Calculations on rhombohedral BeCd4SeTe4 in R3m, No. 160 with TASK yield a calculated direct band gap of 1.787 eV.
Calculations on tetragonal OSn (-3% uniaxial strain along [110]) with optB88-vdW yield an average volume per atom of 18.9 Å^3/atom. Measurements on unstrained OSn (P4/nmm) find a volume of 17.48 Å³/atom (diffraction).
With r2SCAN+rVV10, we obtain for Pb2Cd2S3Te in Pm a heat of formation of -0.60 eV atom⁻¹.
With rVV10, we obtain for trigonal SiSnTe3 in P-31m, No. 162 a calculated energy band gap of 0.00 eV.
With r2SCAN, we obtain for La2Ag in I4/mmm an average volume per atom of 30.6 Å^3/atom.
Calculations on tetragonal GeLi2MoN4 in I-4, No. 82 with PBEsol yield a calculated direct band gap of 1.665 eV.
With PBEsol+DMFT, we obtain for NiGe in Pmmn a largest long-lived d-shell local moment in the paramagnetic state of 0.039 μB, a largest instantaneous d-electron local moment of 0.974 μB and a mass enhancement m*/m of 1.156.
Calculations on Fe3Mo3Ge2 in R32 with r2SCAN+rVV10 (remark: doubtful: it includes the strain energy of another functional's geometry) yield a heat of formation of 0.11 eV atom⁻¹.
With HSE06, we obtain for cubic GeV in P213, No. 198 (remark: without LO-TO splitting) a highest-frequency Γ mode without LO–TO splitting of 344 cm-1.
Calculations on monoclinic O2Sr in C2/c, No. 15 (at 10 GPa) with PBEsol yield a cell parameter a of 7.245 Å, a lattice constant b of 3.429 Å, a lattice parameter c of 7.245 Å, a mass density of 5.295 g/cc, a mean NN distance of 1.800 Å and a distance from oxygen to the closest atom in its first coordination shell of 1.473 Å. As measured, O2Sr (tetragonal, I4/mmm) at ambient pressure has a density of 4.71 g/cm³ (X-ray density).
With r2SCAN+D3(BJ)-ATM, we obtain for orthorhombic CsLi2O4RbZn2 in C222, No. 21 (+1% uniaxial strain along [001]) a lowest Γ-point phonon frequency excluding acoustic modes (imaginary reported as negative) of 52.06 cm-1, a relative permittivity εr (electronic contribution, averaged over directions) of 3.426 and a static refractive index n(0) averaged over directions of 1.851.
With HSE03, we obtain for trigonal BaIrO6Si in P312, No. 149 (-2% uniaxial strain along [11-20]) an average volume per atom of 13.7 Å^3/atom.
Calculations on rhombohedral AsK2Li in R3m, No. 160 with HSEsol yield a calculated energy band gap of 0.86 eV.
With r2SCAN, we obtain for rhombohedral BaMg2Pt in R3m, No. 160 a density of states N(E) averaged over approximately EF ± 0.2 eV of 0.598 states/eV per atom, an average Fermi velocity of 4.716 10⁵ m/s, a Drude plasma energy ħω_p averaged over directions of 4.057 eV, an ab-plane unscreened plasma frequency of 4.476 eV, a c-axis Drude plasma frequency of 3.052 eV and a directionally averaged resistivity–mean free path product of 17.99 10⁻¹⁶ Ω m².
Calculations on monoclinic Ga2Si in C2/m, No. 12 with LDA (VWN) yield a density of states N(E) averaged over approximately EF ± 0.2 eV of 0.372 states/eV per atom.
Calculations on cubic Mn3Ni in Pm-3m, No. 221 with PBEsol (remark: doubtful) yield an average volume per atom of 10.3 Å^3/atom.